When Nb3Si (Pm-3n) is measured, a = 5.091 Å (X-ray diffraction). We ran r²SCAN on A15 Nb3Si and found that its a is 5.098 Å.
We ran PBEsol on PdLaSb2 in P4/nmm, No. 129 and found that its density of electronic states g(E) within roughly 0.2 eV on either side of the Fermi level is 0.674 states/eV per atom.
When the Pt2RhGe4(010) surface in C2/m, No. 12 (5.0 Å thick) is calculated with PBEsol, the density of electronic states g(E) within roughly 0.2 eV on either side of the Fermi level is 0.525 states/eV per atom.
In the lab, FeSi2 (Cmce) shows a band gap of 0.85 eV (β, direct, approximate). We ran HSE06 on orthorhombic FeSi2 and found that its calculated widest DOS gap near the Fermi level EF is 1.600 eV and its calculated energy separation between the highest filled and lowest empty states is 1.600 eV.
We ran HSE06 on the InCdAgS3(010) surface in Cm, No. 8 (8.1 Å thick) and found that its electron affinity is 4.12 eV.
We ran HSE06 on the Li4OBr2(100) surface in I4/mmm, No. 139 (7.8 Å thick) and found that its electron affinity is 1.48 eV.
When the Sc2GeTe(11-20) surface in R3m, No. 160 (4.0 Å thick) is calculated with MS-B86bl, the E_vac − E_VBM is 3.88 eV.
We ran r²SCAN on the point defect Si_Al (site 1 of 2) in Al2Ga3BAs6 in P1, No. 1 (1-in-4 replacement) and found that its a is 3.920 Å, its length of lattice vector b is 6.781 Å, its c lattice constant is 10.32 Å, its average distance from the impurity site to the 4 nearest atoms is 2.411 Å and its change in cell volume per atom is -0.066 %.